DFT results

compound & symmetry & case & experiment & theory & remark & highest Γ-point phonon frequency [cm^-1] \\
\hline
graphite (carbon) & P6$_{3}$/mmc & +3.38% shear, axes [1-100] and [11-20] & unstrained C (P63/mmc): highest zone-centre phonon = 1338 cm⁻¹ (polycrystal, UV Raman) & r²SCAN+rVV10 & without LO-TO splitting & 1624 \\
MgScAlO$_{4}$ & R3m & 8 GPa & MgScAlO4 (alloy, R-3m) at ambient pressure: highest zone-centre phonon = 840 cm⁻¹ (polarised Raman scattering) & PET-OMAD-S (machine-learned potential) & without LO-TO splitting & 749 \\
HfSnO$_{4}$ & Cmmm & -0.5% uniaxial deformation along [010] & - & PET-MAD-S 1.6 (machine-learned potential) & without LO-TO splitting & 784 \\
MgZnO$_{2}$ & Pmn2$_{1}$ & - & - & revPBE+D3 & without LO-TO splitting & 534 \\
half-Heusler LuNiBi & F-43m & -1.5% biaxial strain in the (001) plane & - & MACE-MPA-0+D3(BJ) (machine-learned potential) & without LO-TO splitting & 177 \\
HfS2 & P-3m1 & on the lattice of HfSe2 & unstrained HfS2 (P-3m1): highest zone-centre phonon = 336 cm⁻¹ (single crystal, Raman scattering) & r²SCAN+rVV10 & without LO-TO splitting & 310 \\
4H-gold & P6$_{3}$/mmc & - & - & PBEsol & without LO-TO splitting & 148 \\
K2PdCl4 & P4/mmm & +1.5% biaxial strain in the (001) plane & unstrained K2PdCl4 (P4/mmm): highest zone-centre phonon = 332 cm⁻¹ (powder, far-infrared spectrum) & PBEsol & without LO-TO splitting & 333 \\
FeCoNi & P3m1 & - & - & EAM (force field) & without LO-TO splitting & 266 \\
MnFeIr$_{3}$Ni$_{3}$ & P-4m2 & - & - & PET-OMat-S (machine-learned potential) & without LO-TO splitting & 249 \\
α-tin monosulfide & Pnma & biaxial ε$_{∥}$ = +2.4%, (100) plane & - & rVV10 & without LO-TO splitting & 272 \\
CsCl-type cesium auride & - & - & - & PBE+D4 & without LO-TO splitting & 57 \\